Experimentally, Be4B (P4/nmm) has a volume of 8.00 Å³/atom (diffraction). DFT (r2SCAN) predicts that Be4B (P4/nmm, No. 129) has an average volume per atom of 7.8 Å^3/atom. hybrid DFT (HSE06) predicts that Cs2PdI4 (P4/mmm, No. 123) has a calculated smallest direct band-gap energy Eg,dir of 2.27 eV. r2SCAN+rVV10 gives Rh2GeTe2 (P-3m1, No. 164) an average volume per atom of 21.2 Å^3/atom. Experimentally, AuI (P42/ncm) has a formation enthalpy of 0.2 kcal/mol (298 K). r2SCAN+rVV10 predicts that AuI (P-31m, No. 162) has a formation energy of 0.01 eV/atom. As measured, Rb2S (Fm-3m) has a volume of 37.31 Å³/atom (diffraction). r2SCAN+rVV10 gives Ni2In-type Rb2S (P63/mmc) an average volume per atom of 31.6 Å^3/atom. DFT (r2SCAN) gives half-Heusler MgAuSn a formation energy of -0.47 eV/atom. When CuBr (F-43m) is measured, the volume is 23.09 Å³/atom (diffraction). rev-vdW-DF2 predicts that rock salt CuBr has an average volume per atom of 19.2 Å^3/atom. r2SCAN+U predicts that FeAu3F6 (P-31m) has a formation energy of -1.38 eV/atom.